DFT results

Q: What does PET-OMAD-S (machine-learned potential) give for Na5AuO2S (P4/mmm)?
A: The V/N is 19 A^3/atom.

Task: estimate the r2SCAN result for ordered Ta0.25Nb0.75N (R-3m) (P = 1.5 GPa).
Answer: V/N 11 A^3/atom

Q: What does r²SCAN+rVV10 give for PtS2 (P-3m1) (remark: doubtful: it relaxed to a cell whose proportions differ from the given one's by over 8%)?
A: The V/N is 19 A^3/atom.
In experiments on PtS2 (P-3m1), the volume is 18.26 Å³/atom (diffraction).

Q: What does PET-OMAD-S (machine-learned potential) give for GeBiAsTe4 (I-4m2)?
A: The V/N is 30 A^3/atom.

Q: What does LDA give for ordered InP0.5As0.5 (P3m1)?
A: The V/N is 26 A^3/atom.

Task: estimate the PBEsol result for wurtzite zinc telluride (P6_3mc).
Answer: V/N 28 A^3/atom
Experiment gives ZnTe (P63mc) a volume of 27.59 Å³/atom (diffraction).

Q: What does WC give for Au2ZnGeS4 (I-42m)?
A: The V/N is 21 A^3/atom.

Task: estimate the PBE result for Ti3CN2 (C2/m) (C2/m order).
Answer: V/N 10 A^3/atom

Q: What does LAK give for Ta3TiC4 (Cmmm)?
A: The V/N is 11 A^3/atom.

Q: What does PBEsol give for MgZr4O8 (R-3m)?
A: The V/N is 14 A^3/atom.

Q: What does PBEsol give for ordered TiSe0.5S0.5 (P-6m2)?
A: The V/N is 15 A^3/atom.

Task: estimate the r2SCAN result for TiTaVSi6 (P2) ((001)-plane biaxial strain: -3%).
Answer: V/N 13 A^3/atom